Computed values

Crystal  Space group  Case  Theory  Remark  Result  lab value
trigonal silver gallium selenide  P3m1, No. 156  -  PBEsol  -  density of states within about 0.2 eV of the Fermi level 0.224 states/eV per atom  -
hexagonal Ni1 Te2 Zr6  P-62m, No. 189  -  PBEsol  -  density of states within about 0.2 eV of the Fermi level 0.586 states/eV per atom  -
Hf4NbN5  I4/mmm  -  LDA  doubtful  density of states within about 0.2 eV of the Fermi level 0.328 states/eV per atom  -
tetragonal Hf1 N2 Zr1  P4/mmm, No. 123  biaxially strained by -2% in the (001) plane  WC  -  density of states within about 0.2 eV of the Fermi level 0.298 states/eV per atom; mean Fermi velocity 10.28 10⁵ m/s  -
Li2MgSb  P63/mmc  -  PW91  -  density of states within about 0.2 eV of the Fermi level 0.471 states/eV per atom  -
Pt3NiAl4  R3  +1% biaxial strain in the (0001) plane  rev-vdW-DF2  -  density of states within about 0.2 eV of the Fermi level 0.193 states/eV per atom  -
tetragonal Bi1 Nb1 O6 Pb2  P4/mmm, No. 123  at p = 4 GPa  PBEsol  -  density of states within about 0.2 eV of the Fermi level 0.226 states/eV per atom  -
orthorhombic Al3 As2 Ga1 N2  Fmm2, No. 42  -  PBE  -  density of states within about 0.2 eV of the Fermi level 0.154 states/eV per atom  -
orthorhombic Ni5 Pd2  Immm, No. 71  -  PBE  -  density of states within about 0.2 eV of the Fermi level 1.632 states/eV per atom; spin polarisation near the Fermi level -80.36 %; largest spin moment on one atom 0.794 μB  -
AlB2-type YB2  P6/mmm  -3% uniaxial strain along [11-20]  LDA  -  density of states within about 0.2 eV of the Fermi level 0.371 states/eV per atom; mean Fermi velocity 5.619 10⁵ m/s; energy relative to the unstrained cell 13.24 meV/atom; uniaxial stress, positive in tension -11.75 GPa  -
tetragonal Nb1 O6 Pb2 Zr1  P4/mmm, No. 123  -  PBEsol  -  density of states within about 0.2 eV of the Fermi level 0.365 states/eV per atom  -
monoclinic Fe1 Ni1  Cm, No. 8  biaxially strained by +1% in the (001) plane  PBE  -  density of states within about 0.2 eV of the Fermi level 0.785 states/eV per atom; spin polarisation near the Fermi level -57.53 %; largest spin moment on one atom 2.713 μB; energy relative to the unstrained cell 1.558 meV/atom; mean in-plane stress, positive in tension 2.290 GPa  unstrained Fe0.5Ni0.5 (alloy, Fm-3m): ordered moment = 2.54 μB (single crystal, for Fe, 300 K, disordered, neutron scattering)
tetragonal Al2 Co1 Rh1  P4/mmm, No. 123  uniaxial strain ε = +0.75% along [100]  PBEsol  -  density of states within about 0.2 eV of the Fermi level 0.387 states/eV per atom; mean Fermi velocity 3.708 10⁵ m/s  -
Cl1 P1 Pb1 V1  -  two-dimensional crystal, lattice fixed to that of TaPbPCl  BLYP  doubtful  density of states within about 0.2 eV of the Fermi level 0.427 states/eV per atom  -
cubic Mg7 Mn1  Fm-3m, No. 225  -  PBEsol  not the ground state  density of states within about 0.2 eV of the Fermi level 0.684 states/eV per atom; spin polarisation near the Fermi level -38.57 %; largest spin moment on one atom 3.599 μB  -
MnCo3  Pm-3m  on the lattice of TiCo3  PBEsol  -  density of states within about 0.2 eV of the Fermi level 1.750 states/eV per atom; mean Fermi velocity 2.282 10⁵ m/s; spin polarisation near the Fermi level -10.75 %; largest spin moment on one atom 2.515 μB  unstrained Co0.75Mn0.25 (alloy, Fm-3m): ordered moment = 0.6 μB (for Co, average moment)